HgGaTe2 in P-6m2, on the lattice of InGaTe2; vdW-DF; theoretical band gap E$_g$ 0.00 eV
molybdenum trioxide-II; HSE06@PBE; theoretical direct band gap 4.349 eV [experiment: MoO3 (orthorhombic alpha-MoO3, Pnma): smallest direct gap = 3.2 eV (nanostructure, diffuse reflectance spectroscopy)]
HfTaS₃Se in P3m1, no. 156; r2SCAN+D3(BJ)-ATM; ΔH$_f$ -1.46 eV atom⁻¹
Hf3S2Se3Te in P3m1, -1.2% biaxial strain in the (0001) plane; r2SCAN+D3(BJ); strain component in the direction normal to (0001) 0.592 %
wurtzite gallium nitride, (0001) plane strained biaxially by +1%, remaining dimensions unchanged; PBEsol; strain energy per atom 3.141 meV atom⁻¹; average of the two in-plane principal stresses (tension taken as positive) 4.524 GPa
B4Sb3P in P-43m; revTPSS (remark: doubtful: it includes the strain energy of another functional's geometry); ΔH$_f$ 0.28 eV atom⁻¹
CdMgSSe in R3m; HSE06; theoretical band gap E$_g$ 2.86 eV
Ru$_4$CSi$_3$ in R3; rSCAN (remark: doubtful: the gap is so narrow that the bands may be crossed or inverted); theoretical direct band gap 0.157 eV
InGa2P2As in P3m1; PET-MAD-S 1.6 (machine-learned potential); lowest Γ-point phonon frequency excluding acoustic modes (imaginary reported as negative) 49.95 1/cm
rhombohedral TiBiFe₂O₆ in R3, ε_biax = +1.5% in the (0001) plane; SevenNet-l3i5 (machine-learned potential); volume 12.4 Å³ per atom
Ti-Nb compound TiNb$_5$ in P2/m; PET-OMat-S (machine-learned potential) (remark: without LO-TO splitting); highest-frequency Γ mode without LO–TO splitting 177 1/cm
W$_2$S$_3$Se in P3m1, (0001) plane strained biaxially by +1%; PET-OMAD-S+D3(BJ) (machine-learned potential); volume 17.3 Å³ per atom
copper iron nickel oxide (CuFeNi$_4$O$_8$) in F-43m; PBE+U; volume 10.3 Å³ per atom
beryllium germanide (Be$_2$Ge) in Fm-3m, (110) plane strained biaxially by +1.5%; PBEsol; density of states within about 0.2 eV of the Fermi energy 0.095 states/eV per atom; strain energy per atom 3.660 meV atom⁻¹; average of the two in-plane principal stresses (tension taken as positive) 3.147 GPa
Ga$_2$Al$_3$As$_3$Sb$_2$ in R3m, (11-20) plane strained biaxially by +1%; PBEsol; cell parameter a 4.176 Å; lattice constant c 51.44 Å; calculated density 4.453 g cm⁻³; average nearest-neighbor distance ⟨d$_{NN}$⟩ 2.521 Å; minimum first-shell distance around As 2.472 Å; longest As–X distance (X = first-shell neighbor) 2.535 Å
SnGeTe$_2$ in R-3m, (11-20) plane strained biaxially by +2%; MACE-MPA-0 (machine-learned potential); volume 30.5 Å³ per atom
monoclinic InGaAl₂N₄ in Pm, ε_biax = +2.4% in the (010) plane; PET-MAD-S 1.6 (machine-learned potential); volume 12.3 Å³ per atom
SrCuOTe in Cmcm; PBE (remark: doubtful: it relaxed to a cell whose proportions differ from the given one's by over 8%); volume 25.2 Å³ per atom
copper indium tungsten oxide (CuInW$_2$O$_8$) in C2/c, (100) plane strained biaxially by -1.2%; PBEsol (remark: doubtful); electron effective mass m* 1.08 m_e
tungsten molybdenum silicide (W$_3$MoSi$_8$) in P2/m, [001] axis strained uniaxially by +1.6%; PBEsol; cell parameter a 4.506 Å; lattice parameter b 4.520 Å; lattice constant c 7.961 Å; calculated density 8.933 g cm⁻³; average nearest-neighbor distance ⟨d$_{NN}$⟩ 2.592 Å; minimum first-shell distance around W 2.604 Å
calcium gallium oxide (CaGa$_4$O$_7$) in C2/c, (001) plane strained biaxially by +2%, remaining dimensions unchanged; PET-OMAD-S+D3(BJ) (machine-learned potential); strain energy per atom 7.577 meV atom⁻¹; average of the two in-plane principal stresses (tension taken as positive) 4.431 GPa
molybdenum diselenide, freestanding sheet, +0.5% in-plane uniaxial strain perpendicular to the shortest lattice vector; PBE; conduction band minimum below the vacuum level 3.92 eV
hexagonal La2O3 in P-3m1, +1.5% uniaxial strain along [1-100]; MACE-MPA-0 (machine-learned potential); strain energy per atom 0.615 meV atom⁻¹; longitudinal stress in uniaxial tension (+) or compression (−) 0.791 GPa
wurtzite GaAs in P63mc, -2.4% uniaxial strain along [1-100], other dimensions held; SevenNet-0 (machine-learned potential); lowest Γ-point phonon frequency excluding acoustic modes (imaginary reported as negative) 64.56 1/cm